With HSE, we obtain for monoclinic Au$_{2}$In$_{2}$SeS$_{3}$ in Cm a volume of 27.7 Å³/atom.

With DD-RSH-CAM, we obtain for rhombohedral ZnSnF$_{6}$ in R$\bar{3}$ (biaxial ε$_{∥}$ = -1.5%, (0001) plane) a calculated smallest direct gap of 10.72 eV.

With r²SCAN+D3(BJ), we obtain for rhombohedral Ba$_{3}$La$_{3}$YO$_{9}$ in R3 a mean electron mass of 0.59 m_e.

With QSGW, we obtain for NaGeH3 in R3m a calculated band gap of 4.58 eV.

With r²SCAN, we obtain for orthorhombic Ba$_{4}$SeTe$_{3}$ in Cmmm (biaxial ε$_{∥}$ = +0.8%, (001) plane) a calculated smallest direct gap of 1.997 eV.

With GGA-PBEsol, we obtain for rhombohedral FeSnF$_{6}$ in R$\bar{3}$ a lowest optical phonon at the zone centre (negative if imaginary) of 89.57 cm⁻¹.

Calculations on hexagonal RbY$_{2}$InS$_{4}$ in P$\bar{6}$m2 (biaxial ε$_{∥}$ = -1%, (11$\bar{2}$0) plane) with GGA-PBEsol yield a volume of 25.1 Å³/atom.

With GGA-PBEsol, we obtain for tetragonal Hg$_{2}$SeS in P$\bar{4}$m2 a highest zone-centre vibration of the computed cell of 254.1 cm⁻¹ and an energy of mixing from HgSe and HgS in the F-43m structure of 4.963 meV/atom.

Calculations on CaInGeH in P3m1 with LDA yield an energy of formation of -0.42 eV/atom.

Calculations on MgZn3Se2Te2 in P3m1 (at 8 GPa) with HSE yield a change in volume of -11.73 %.

With r²SCAN, we obtain for Zn4SSe2Te in R3m an energy of formation of -0.77 eV/atom.

With LDA, we obtain for tetragonal RhPdZnAl in P4mm (constrained to the RhPdZnGa lattice) a density of states within about 0.2 eV of the Fermi level of 0.289 states/eV per atom and a mean Fermi velocity of 6.135 10⁵ m/s.

With r²SCAN, we obtain for monoclinic Mg$_{2}$CdZnO$_{4}$ in Cm (biaxial ε$_{∥}$ = +1%, (001) plane) a lowest optical phonon at the zone centre (negative if imaginary) of 77.61 cm⁻¹, a mean electronic relative permittivity of 3.661 and a long-wavelength refractive index (mean over directions) of 1.913.

With PET-MAD-S 1.6 (machine-learned potential), we obtain for trigonal CaMg$_{2}$P$_{2}$O$_{8}$ in P$\bar{3}$ a lowest optical phonon at the zone centre (negative if imaginary) of 91.06 cm⁻¹, a mean lattice thermal conductivity at 300 K of 2.671 W/(m K), a lattice thermal conductivity across the c axis at 300 K of 2.849 W/(m K), a lattice thermal conductivity along the c axis at 300 K of 2.317 W/(m K) and a mean lattice thermal conductivity at 300 K with a single isotope of each element of 2.679 W/(m K).

Calculations on CoPt2NiSi2 in R3m (-0.75% biaxial strain in the (0001) plane) with GGA-PBEsol yield a density of states within about 0.2 eV of the Fermi level of 0.325 states/eV per atom, an energy relative to the unstrained cell of 1.065 meV/atom and a mean in-plane stress, positive in tension of -1.781 GPa.

With CHGNet 0.3.0 (machine-learned potential), we obtain for Y2In2GaN5 in R-3m (-0.75% biaxial strain in the (10-10) plane) (remark: without LO-TO splitting) a top optical phonon of 556 cm-1.

Calculations on orthorhombic MgCdInBi in Pmmm (-0.8% [001] uniaxial strain) with r²SCAN yield a longest distance from Cd to its first shell of neighbours of 3.440 Å.

Calculations on InAl2PAs2 in I-4m2 (-2% uniaxial strain along [110]) with LDA yield an energy relative to the unstrained cell of 2.009 meV/atom and a uniaxial stress, positive in tension of -1.327 GPa.

Calculations on Ta2MoIr in P4/mmm with BEEF-vdW (remark: doubtful: differences from other cells or methods may come from unequal k-meshes, smearings or other settings; without LO-TO splitting) yield a top optical phonon of 231 cm-1.

Measurements on WAs2 (C2/m) find a = 9.085, b = 3.318, c = 7.69 Å (powder, X-ray diffraction, on the paper's own axes). Calculations on WAs2 in C2/m (-1.2% biaxial strain in the (010) plane) with r²SCAN yield a lattice constant a of 8.964 Å, a lattice constant b of 3.383 Å, a lattice constant c of 7.622 Å, a density of 11.01 g/cm³, a mean distance to the nearest neighbour of 2.526 Å and a shortest distance from As to its first shell of neighbours of 2.405 Å.

Calculations on orthorhombic Cr$_{2}$Mn in Cmcm (biaxially strained by +1.6% in the (010) plane, cell otherwise fixed) with CHGNet 0.3.0 (machine-learned potential) (remark: without LO-TO splitting) yield a top optical phonon of 187 cm-1.

Calculations on orthorhombic Rh$_{2}$Sn$_{3}$Pb in Fmm2 with PET-MAD-S 1.6 (machine-learned potential) yield a lowest optical phonon at the zone centre (negative if imaginary) of 74.07 cm⁻¹.

Calculations on trigonal Pt$_{2}$CuAl$_{2}$ in P3m1 with r²SCAN+rVV10 yield a density of states within about 0.2 eV of the Fermi level of 0.441 states/eV per atom, a Drude plasma energy (mean over directions) of 6.313 eV, a Drude plasma energy (in the basal plane) of 7.025 eV, a Drude plasma energy (along c) of 4.569 eV, a resistivity times mean free path, ρλ (mean over directions) of 9.739 10⁻¹⁶ Ω m² and a resistivity times mean free path, ρλ (in the basal plane) of 8.216 10⁻¹⁶ Ω m².

With PBEsol+SOC, we obtain for L10 VPt (biaxially strained by +4.5% in the (100) plane, cell otherwise fixed) a density of states within about 0.2 eV of the Fermi level of 0.870 states/eV per atom and a mean Fermi velocity of 3.825 10⁵ m/s.